How well do first-principles methods describe Na2(NH3)8P3H3 (P21/m)?

Volume: calculated: r2SCAN+rVV10 9.42 Å³/atom | experiment: 10.16 Å³/atom (123 K, diffraction)